DFT results

| Formula | Symmetry | Case | Functional | Result | measured |
|---|---|---|---|---|---|
| orthorhombic NaLiCu2Se2 | Immm, no. 71 | +2% biaxial strain parallel to (001) | DFT (PBEsol) | lattice constant a 5.590 Å; lattice constant b 10.32 Å; lattice constant c 10.61 Å; density 3.420 g/cm³; mean distance to the nearest neighbour 2.405 Å; shortest distance from Cu to its first shell of neighbours 2.242 Å | - |
| WMoS3Se | Cm | -2% biaxial strain in the (100) plane | PBE+D3(BJ) | lattice constant a 25.28 Å; lattice constant b 3.119 Å; lattice constant c 5.402 Å; density 7.264 g/cm³; mean distance to the nearest neighbour 2.411 Å; shortest distance from W to its first shell of neighbours 2.384 Å | - |
| monoclinic PbCdSnTe3 | Cm, no. 8 | under uniaxial strain of +1.5% in the [100] direction | DFT (PBEsol) | lattice constant a 19.57 Å; lattice constant b 4.425 Å; lattice constant c 8.795 Å; density 7.393 g/cm³; mean distance to the nearest neighbour 3.076 Å; shortest distance from Sn to its first shell of neighbours 3.075 Å | - |
| rhombohedral Hf4Ti3N7 | R-3m, no. 166 | under uniaxial strain of +1.5% in the [0001] direction | r2SCAN meta-GGA | lattice constant a 3.116 Å; lattice constant c 53.97 Å; density 10.49 g/cm³; mean distance to the nearest neighbour 2.198 Å; shortest distance from Hf to its first shell of neighbours 2.221 Å; longest distance from Hf to its first shell of neighbours 2.259 Å | - |
| tetragonal Li2CdSiTe4 | I-4, no. 82 | - | DFT (PBE) | lattice constant a 6.460 Å; lattice constant c 12.14 Å; density 4.356 g/cm³; mean distance to the nearest neighbour 2.646 Å; shortest distance from Te to its first shell of neighbours 2.544 Å; longest distance from Te to its first shell of neighbours 2.854 Å | - |
| trigonal Ta2NbN3 | P3, no. 143 | under uniaxial strain of -1.6% in the [11-20] direction | r2SCAN meta-GGA | lattice constant a 5.217 Å; lattice constant c 5.835 Å; density 12.13 g/cm³; mean distance to the nearest neighbour 2.075 Å; shortest distance from Nb to its first shell of neighbours 2.035 Å; longest distance from Nb to its first shell of neighbours 2.185 Å | - |
| monoclinic HfZr2TiO8 | Pm, no. 6 | under uniaxial strain of -1% in the [001] direction | DFT (PBEsol) | lattice constant a 6.385 Å; lattice constant b 3.954 Å; lattice constant c 9.368 Å; density 3.769 g/cm³; mean distance to the nearest neighbour 1.933 Å; shortest distance from O to its first shell of neighbours 1.800 Å | - |
| rhombohedral Ti4Co7Ge3Si3 | R3m, no. 160 | under an applied pressure of 2 GPa | r2SCAN meta-GGA | lattice constant a 10.59 Å; lattice constant c 6.497 Å; density 7.161 g/cm³; mean distance to the nearest neighbour 2.373 Å; shortest distance from Co to its first shell of neighbours 2.275 Å; longest distance from Co to its first shell of neighbours 2.688 Å | - |
| orthorhombic In3Ga2P3As2 | Imm2, no. 44 | +0.5% biaxial strain parallel to (001) | DFT (PBEsol) | lattice constant a 4.099 Å; lattice constant b 4.109 Å; lattice constant c 28.90 Å; density 4.957 g/cm³; mean distance to the nearest neighbour 2.480 Å; shortest distance from In to its first shell of neighbours 2.539 Å | - |
| monoclinic tungsten trioxide | P2_1/c, no. 14 | - | r2SCAN meta-GGA | lattice constant a 7.556 Å; lattice constant b 7.388 Å; lattice constant c 7.741 Å; density 7.128 g/cm³; mean distance to the nearest neighbour 1.802 Å; β of the conventional cell 91.13 ° | a = 7.297, b = 7.528, c = 7.68 Å (monoclinic, powder, P21/n setting, XRD Rietveld refinement, on the paper's own axes), density 7.16 g/cm³ |
| monoclinic SnGeSiN4 | Pm, no. 6 | -3.6% biaxial strain parallel to (100) | DFT (PBEsol) | lattice constant a 8.242 Å; lattice constant b 3.005 Å; lattice constant c 7.846 Å; density 5.279 g/cm³; mean distance to the nearest neighbour 1.799 Å; shortest distance from Si to its first shell of neighbours 1.702 Å | - |
| orthorhombic Sr2HfTiO6 | Pmm2, no. 25 | -3% biaxial strain parallel to (100) | DFT (PBEsol) | lattice constant a 4.075 Å; lattice constant b 7.695 Å; lattice constant c 3.936 Å; density 6.694 g/cm³; mean distance to the nearest neighbour 2.071 Å; shortest distance from Hf to its first shell of neighbours 1.953 Å | - |
| tetragonal BaCuCoAs2 | I-4m2, no. 119 | -2% biaxial strain parallel to (001) | DFT (PBE) | lattice constant a 4.050 Å; lattice constant c 12.54 Å; density 6.614 g/cm³; mean distance to the nearest neighbour 2.596 Å; shortest distance from Cu to its first shell of neighbours 2.391 Å; longest distance from Cu to its first shell of neighbours 2.391 Å | - |
| orthorhombic Cr2Ni6P3 | Pmmn, no. 59 | - | DFT (PBE) | lattice constant a 3.504 Å; lattice constant b 12.58 Å; lattice constant c 5.619 Å | - |
| hexagonal K5LiSe3 | P-62m, no. 189 | under an applied pressure of 3 GPa | DFT (PBE) | lattice constant a 8.428 Å; lattice constant c 4.418 Å; density 2.684 g/cm³; mean distance to the nearest neighbour 2.861 Å; shortest distance from Se to its first shell of neighbours 2.452 Å; longest distance from Se to its first shell of neighbours 2.452 Å | - |
| YZr2Ni3Al3 | Imm2 | +1.2% biaxial strain in the (001) plane | DFT (PBE) | lattice constant a 7.216 Å; lattice constant b 12.23 Å; lattice constant c 6.918 Å; density 5.746 g/cm³; mean distance to the nearest neighbour 2.602 Å; shortest distance from Ni to its first shell of neighbours 2.469 Å | - |
| SnSi2O6 | C222 | +2.4% uniaxial strain along [010] | DFT (PBEsol) | lattice constant a 5.205 Å; lattice constant b 9.783 Å; lattice constant c 5.793 Å; density 3.050 g/cm³; mean distance to the nearest neighbour 1.655 Å; shortest distance from Si to its first shell of neighbours 1.616 Å | - |
| monoclinic Ti3PdSi4 | Pm, no. 6 | - | r2SCAN meta-GGA | lattice constant a 4.940 Å; lattice constant b 3.669 Å; lattice constant c 6.548 Å; density 5.070 g/cm³; mean distance to the nearest neighbour 2.464 Å; β of the conventional cell 90.10 ° | - |
| orthorhombic TaVO5 | Pnma, no. 62 | -1.2% biaxial strain parallel to (001) | r2SCAN meta-GGA | lattice constant a 11.77 Å; lattice constant b 5.493 Å; lattice constant c 7.086 Å; density 4.521 g/cm³; mean distance to the nearest neighbour 1.758 Å; shortest distance from V to its first shell of neighbours 1.691 Å | TaVO5 (Pnma): a = 11.86, b = 5.516, c = 6.928 Å (diffraction, on the paper's own axes) |
| trigonal Ni2Zn2Ta2O9 | P-3c1, no. 165 | - | PBE+U | lattice constant a 5.210 Å; lattice constant c 14.23 Å | - |
| 3R-gallium selenide | - | +3% biaxial strain parallel to (0001) | PBE+D3(BJ) | lattice constant a 3.886 Å; lattice constant c 23.29 Å; density 4.862 g/cm³; mean distance to the nearest neighbour 2.480 Å; shortest distance from Ga to its first shell of neighbours 2.450 Å; longest distance from Ga to its first shell of neighbours 2.510 Å | unstrained GaSe (hexagonal, c = 23.86 polytype, R3m): a = 3.74, c = 23.86 Å; unstrained GaSe (phase not stated): density 5.03 g/cm³ (298 K) |
| HfZrTi2N4 | Pmmm | -0.8% biaxial strain in the (010) plane | DFT (PBEsol) | lattice constant a 3.084 Å; lattice constant b 4.396 Å; lattice constant c 6.171 Å; density 8.367 g/cm³; mean distance to the nearest neighbour 2.174 Å; shortest distance from Zr to its first shell of neighbours 2.198 Å | - |
| hexagonal TaNbN2 | P-6, no. 174 | - | DFT (PBE) | lattice constant a 5.235 Å; lattice constant c 5.838 Å; density 10.85 g/cm³; mean distance to the nearest neighbour 2.088 Å; shortest distance from Ta to its first shell of neighbours 2.042 Å; longest distance from Ta to its first shell of neighbours 2.169 Å | - |
| Cu3PSb | P-6m2 | at 15 GPa | DFT (PBEsol) | lattice constant a 3.771 Å; lattice constant c 6.589 Å; density 7.028 g/cm³; mean distance to the nearest neighbour 2.189 Å; shortest distance from P to its first shell of neighbours 2.093 Å; longest distance from P to its first shell of neighbours 2.177 Å | - |